First-principles data

## hafnium titanium oxide (HfTiO4) (P-4m2, #115)
LDA results
lattice constant a: 3.441 Å
lattice constant c: 5.063 Å
density: 8.041 g/cm³
mean distance to the nearest neighbour: 1.967 Å
measured: HfTiO4 (Pbcn): density = 7.21 g/cm³

## KHF2 (I4/mcm, #140), biaxial ε∥ = +1.2%, (110) plane
LDA results
lattice constant a: 5.474 Å
lattice constant c: 6.585 Å
density: 2.630 g/cm³
mean distance to the nearest neighbour: 1.521 Å
shortest distance from K to its first shell of neighbours: 2.653 Å
longest distance from K to its first shell of neighbours: 2.670 Å
measured: unstrained KHF2 (I4/mcm): density = 2.37 g/cm³; unstrained KHF2 (tetragonal, I4/mcm): a = 5.67, c = 6.81 Å

## HfSiC2 (R3m, #160), biaxial ε∥ = +1.5%, (0001) plane
PBEsol results
lattice constant a: 3.332 Å
lattice constant c: 66.06 Å
density: 7.236 g/cm³
mean distance to the nearest neighbour: 1.979 Å
shortest distance from Hf to its first shell of neighbours: 2.091 Å
longest distance from Hf to its first shell of neighbours: 2.208 Å

## potassium tantalum chloride (K2TaCl6) (Fm-3m, #225)
r2SCAN results
lattice constant a: 9.870 Å
density: 3.260 g/cm³
mean distance to the nearest neighbour: 2.644 Å
shortest distance from K to its first shell of neighbours: 3.490 Å
longest distance from K to its first shell of neighbours: 3.490 Å
measured: a = 9.978 Å (single crystal, 298 K, single-crystal X-ray diffraction); K2TaCl6 (phase not stated): density = 3.017 g/cm³

## wurtzite AlN (P63mc, #186)
r2SCAN results
lattice constant a: 3.105 Å
lattice constant c: 4.975 Å
density: 3.277 g/cm³
mean distance to the nearest neighbour: 1.887 Å
shortest distance from Al to its first shell of neighbours: 1.887 Å
longest distance from Al to its first shell of neighbours: 1.899 Å
measured: a = 3.112, c = 4.98 Å, density = 3.2 g/cm³ (hexagonal)

## La2CoTiO6 (Fm-3m)
PBE results
remark: not the ground state
lattice constant a: 7.867 Å
density: 6.557 g/cm³
mean distance to the nearest neighbour: 2.111 Å

## Si (I-43m, #217), pressure: 2 GPa
PBE results
lattice constant a: 10.02 Å
density: 2.131 g/cm³
mean distance to the nearest neighbour: 2.337 Å
shortest distance from Si to its first shell of neighbours: 2.330 Å
longest distance from Si to its first shell of neighbours: 2.398 Å
change in volume: -2.352 %
measured: Si (phase not stated) at ambient pressure: density = 2.33 g/cm³ (77 K)

## Ga4PAsSb2 (Cm, #8), biaxial ε∥ = -1.6%, (001) plane
PBEsol results
lattice constant a: 13.42 Å
lattice constant b: 4.061 Å
lattice constant c: 7.212 Å
density: 5.382 g/cm³
mean distance to the nearest neighbour: 2.444 Å
shortest distance from As to its first shell of neighbours: 2.439 Å

## Sb4Se3Te3, isolated sheet, uniaxial Δa/a0 = +1.5%, with a the shortest lattice vector
PBE results
lattice constant a: 4.256 Å
lattice constant b: 7.232 Å
mean distance to the nearest neighbour: 2.915 Å
height between the outermost atoms: 7.241 Å
shortest distance from Sb to its first shell of neighbours: 2.803 Å
longest distance from Sb to its first shell of neighbours: 3.161 Å

## Nb6AsP5 (C2, #5), +1% uniaxial deformation along [100]
PBE results
lattice constant a: 4.809 Å
lattice constant b: 11.42 Å
lattice constant c: 7.523 Å
density: 6.668 g/cm³
mean distance to the nearest neighbour: 2.538 Å
shortest distance from As to its first shell of neighbours: 2.593 Å

## barium titanium zirconium oxide (Ba2TiZrO6) (P4/mmm, #123), pressure: 6 GPa
PBEsol results
lattice constant a: 4.052 Å
lattice constant c: 8.043 Å
density: 6.410 g/cm³
mean distance to the nearest neighbour: 2.151 Å
shortest distance from Zr to its first shell of neighbours: 2.026 Å
longest distance from Zr to its first shell of neighbours: 2.097 Å

## CuMnAsO4 (Pnma)
PBE+U results
lattice constant a: 11.17 Å
lattice constant b: 6.258 Å
lattice constant c: 5.163 Å

## Fe2GeSi (P-6m2, #187), biaxial ε∥ = +1%, (0001) plane
PBEsol results
lattice constant a: 4.917 Å
lattice constant c: 7.626 Å
density: 6.627 g/cm³
mean distance to the nearest neighbour: 2.377 Å
shortest distance from Ge to its first shell of neighbours: 2.403 Å
longest distance from Ge to its first shell of neighbours: 2.459 Å

## hafnium niobium nitride (Hf4NbN5) (I4/mmm, #139), biaxial ε∥ = +3%, (001) plane
PBEsol results
lattice constant a: 3.255 Å
lattice constant c: 22.19 Å
density: 12.39 g/cm³
mean distance to the nearest neighbour: 2.204 Å
shortest distance from N to its first shell of neighbours: 2.161 Å
longest distance from N to its first shell of neighbours: 2.302 Å

## cadmium zinc oxide (CdZnO2) (P3m1, #156), pressure: 5 GPa
PBEsol results
lattice constant a: 3.316 Å
lattice constant c: 5.601 Å
density: 6.534 g/cm³
mean distance to the nearest neighbour: 1.991 Å
shortest distance from Zn to its first shell of neighbours: 1.915 Å
longest distance from Zn to its first shell of neighbours: 1.998 Å

## lanthanum manganese cobalt oxide (LaMn5Co2O12) (C2/m, #12)
PBE+U results
lattice constant a: 10.61 Å
lattice constant b: 7.445 Å
lattice constant c: 7.515 Å
β of the conventional cell: 134.6 °

## CoAgCu (Imm2), at 1.5 GPa
PBEsol results
lattice constant a: 2.619 Å
lattice constant b: 3.576 Å
lattice constant c: 8.194 Å
density: 9.967 g/cm³
mean distance to the nearest neighbour: 2.551 Å
shortest distance from Ag to its first shell of neighbours: 2.619 Å

## gallium aluminum phosphide (Ga3AlP4) (P3m1, #156)
PBEsol results
lattice constant a: 3.839 Å
lattice constant c: 12.65 Å
density: 3.704 g/cm³
mean distance to the nearest neighbour: 2.355 Å
shortest distance from P to its first shell of neighbours: 2.354 Å
longest distance from P to its first shell of neighbours: 2.375 Å

## NiPtAg2Cu4 (P4/mmm), -2.4% biaxial strain in the (001) plane
PBEsol results
lattice constant a: 4.162 Å
lattice constant c: 11.90 Å
density: 11.66 g/cm³
mean distance to the nearest neighbour: 2.545 Å
shortest distance from Pt to its first shell of neighbours: 2.585 Å
longest distance from Pt to its first shell of neighbours: 3.122 Å

## Mg3ZnO4 (R-3m)
PBEsol results
lattice constant a: 2.993 Å
lattice constant c: 29.24 Å
density: 4.442 g/cm³
mean distance to the nearest neighbour: 2.107 Å
shortest distance from Zn to another atom: 2.136 Å

## Hf2TaGeO8 (Pmm2)
PBEsol results
lattice constant a: 3.512 Å
lattice constant b: 3.518 Å
lattice constant c: 10.36 Å
density: 9.578 g/cm³
mean distance to the nearest neighbour: 2.005 Å
shortest distance from O to its first shell of neighbours: 1.938 Å

## lanthanum yttrium oxide (LaYO3) (P3m1, #156), biaxial ε∥ = +2%, (0001) plane
PBEsol results
lattice constant a: 3.855 Å
lattice constant c: 5.770 Å
density: 6.167 g/cm³
mean distance to the nearest neighbour: 2.313 Å
shortest distance from La to its first shell of neighbours: 2.353 Å
longest distance from La to its first shell of neighbours: 2.595 Å

## intermetallic GdCo2Ga3 (Cmcm, #63)
PBE+U results
lattice constant a: 9.373 Å
lattice constant b: 7.748 Å
lattice constant c: 5.330 Å

## cobalt tungsten phosphide (CoWP) (Pnma, #62), +1% uniaxial deformation along [010]
PBEsol results
lattice constant a: 5.711 Å
lattice constant b: 3.748 Å
lattice constant c: 6.673 Å
density: 12.73 g/cm³
mean distance to the nearest neighbour: 2.230 Å
shortest distance from Co to its first shell of neighbours: 2.163 Å

## gold aluminum selenide (AuAlSe2) (P3m1, #156)
PBEsol results
lattice constant a: 4.128 Å
lattice constant c: 6.699 Å
density: 6.415 g/cm³
mean distance to the nearest neighbour: 2.437 Å

## lead titanium niobium oxide (Pb2TiNbO6) (P4/mmm, #123), pressure: 10 GPa
PBE results
lattice constant a: 5.590 Å
lattice constant c: 3.975 Å
density: 8.705 g/cm³
mean distance to the nearest neighbour: 2.137 Å
shortest distance from Pb to its first shell of neighbours: 2.795 Å
longest distance from Pb to its first shell of neighbours: 2.803 Å

## Pb2GeSi5 (Cmm2, #35), -0.8% uniaxial deformation along [001]
PBE results
lattice constant a: 8.243 Å
lattice constant b: 8.288 Å
lattice constant c: 5.929 Å
density: 5.144 g/cm³
mean distance to the nearest neighbour: 2.485 Å
shortest distance from Ge to its first shell of neighbours: 2.468 Å

## AlB3N3P (Pmm2)
PBE+D3(BJ) results
lattice constant a: 2.796 Å
lattice constant b: 6.553 Å
lattice constant c: 5.009 Å
density: 2.395 g/cm³
mean distance to the nearest neighbour: 1.549 Å

## cobalt platinum nickel silicide (CoPt2Ni3Si6) (P4mm, #99), biaxial ε∥ = +0.5%, (001) plane
PBEsol results
lattice constant a: 3.244 Å
lattice constant c: 14.23 Å
density: 8.798 g/cm³
mean distance to the nearest neighbour: 2.325 Å
shortest distance from Si to its first shell of neighbours: 2.232 Å
longest distance from Si to its first shell of neighbours: 2.822 Å

## intermetallic IrRh (Pmmm, #47)
r2SCAN results
lattice constant a: 2.707 Å
lattice constant b: 3.831 Å
lattice constant c: 8.116 Å
density: 17.47 g/cm³
mean distance to the nearest neighbour: 2.699 Å

## beta-Si3N4 (P63/m, #176)
PBEsol results
lattice constant a: 7.628 Å
lattice constant c: 2.912 Å
density: 3.176 g/cm³
mean distance to the nearest neighbour: 1.737 Å
shortest distance from N to its first shell of neighbours: 1.734 Å
longest distance from N to its first shell of neighbours: 1.741 Å
measured: a = 7.608, c = 2.911 Å (β (hP14)), density = 3.2 g/cm³ (β, whisker)

## B2 PdAl (Pm-3m, #221), pressure: 10 GPa
r2SCAN results
lattice constant a: 2.999 Å
density: 8.210 g/cm³
mean distance to the nearest neighbour: 2.597 Å
shortest distance from Pd to its first shell of neighbours: 2.597 Å
longest distance from Pd to its first shell of neighbours: 2.597 Å
change in volume: -5.026 %
measured: PdAl (β, Pm-3m) at ambient pressure: a = 3.036 Å; PdAl (cubic, Pm-3m) at ambient pressure: density = 7.812 g/cm³ (phase stable above 1128 K, X-ray)